Computed values

crystal  symmetry  system  measured  method  remark  result
Mn3Ge  Pm-3m  (111) surface, 4.1 Å film  -  DFT-PBEsol  -  net magnetization 0.7 μ_B/atom
W$_2$CoNi (110)  Pmmm  slab thickness = 6.4 Å  -  DFT-PBEsol  -  D(E) averaged from about 0.2 eV below to about 0.2 eV above E$_F$ 1.105 states/eV per atom
vacancy-ordered double perovskite Rb2WCl6  Fm-3m  (111) surface, 22.7 Å film  -  DFT-PBE  doubtful: it includes the strain energy of another functional's geometry  γ$_{surf}$ 0.1 J/m^2
AsP  R3m  -  -  PET-OMAD-S+D3(BJ) (machine-learned potential)  -  atomic volume 17 Å3/atom
SrAgAs  P6$_3$/mmc  cadmium incorporated on the silver sublattice, site fraction 1/8  -  DFT-PBEsol  -  substitutional energy 0.7 eV
titanite-type MnSi$_2$O$_5$  -  -  a = 6.332, b = 8.161, c = 6.583 Å (single crystal, 293 K, single-crystal X-ray diffraction, on the paper's own axes)  DFT-PBEsol  -  cell parameter a 6.470 Å; unit-cell parameter b 8.092 Å; unit cell dimension c 6.636 Å
GaAlAsSb  R3m  germanium incorporated on the aluminum sublattice, site fraction 1/7  -  PET-OMAD-S (machine-learned potential)  -  substitutional energy 1.1 eV
NiAu (001)  C2/m  slab thickness = 8.6 Å  -  DFT-PBEsol  -  electron work function 5.3 eV
argutite (germania)  -  (101) slab, slab thickness = 4.8 Å  -  DFT-PBEsol  -  γ$_{surf}$ 1.0 J/m^2
4H-SiC  P63mc  neutral Si interstitial, 32-atom cell, C-rich  -  DFT-PBEsol  doubtful: it includes the strain energy of another functional's geometry  formation enthalpy 9.6 eV
HfZr$_3$Al$_4$N$_8$  P$\bar{3}$m1  -  -  PET-OMat-S (machine-learned potential)  -  bulk modulus B$_0$ 227 GPa
KNaTaNbO$_6$  Pmmm  -  -  MACE-MPA-0 (machine-learned potential)  -  atomic volume 13 Å3/atom